Formula	Symmetry	System	Method	Remark	Result	lab value
VTaC2	R-3m	(10-10) surface, 3.6 Å film	PET-OMat-S (machine-learned potential)	-	surface energy γ 2.6 J/m2	-
In$_3$Ga$_2$AlN$_6$	Cm	substitutional C impurity at the N site (next to 3 Ga and 1 In), 1 in 18	DFT (PBE)	-	lattice constant a 12.45 Å; cell parameter along the b axis 3.380 Å; c-axis lattice parameter 8.084 Å; average of the 4 shortest interatomic distances from the doping site 2.053 Å; volume change per atom 0.638 %	-
SnGe3Si12	P1	neutral Cu interstitial, 32-atom cell, from the pure elements	DFT (PBE)	doubtful: it includes the strain energy of another functional's geometry	E$_f$ 1.5 eV	-
trigonal potassium hexafluorogermanate	-	-	DFT-LDA	-	formation energy -3.0 eV per atom	formation enthalpy = -2603 kJ/mol (298 K)
BaMoS$_3$	P6$_3$/mmc	(10$\bar{1}$0) surface, 17.3 Å film	DFT (PBEsol)	-	surface energy γ 0.3 J/m2	-
FeB-type titanium monosilicide	-	(100) surface, 12.9 Å film	DFT (r2SCAN)	-	average nearest-neighbour interatomic distance 2.458 Å; vertical distance between the film's topmost and bottommost nuclei 11.38 Å; shortest interatomic distance 2.365 Å	-
Bi$_2$SSe$_2$	R$\bar{3}$m	sheet, 3 layers	PBE+D3(BJ)	-	E$_{vac}$ − E$_{CBM}$ 5.1 eV	-
magnesium tin nitride	R3m	-	hybrid DFT (HSE06)	-	theoretical electronic band gap 0.6 eV	MgSnN2 (alloy, Fm-3m): band gap = 2.3 eV